First-principles data

| Compound | Space group | Theory | Result | experiment |
|---|---|---|---|---|
| zinc-blende CdS | F-43m | PBEsol+U | theoretical band gap 1.00 eV | band gap 2.42 eV (sphalerite, 298 K) |
| BaCr2O4 | Pmn21 | PBE+U | volume 14.1 A^3/atom | BaCr2O4 (Pmmn): volume 13.37 Å³/atom (diffraction) |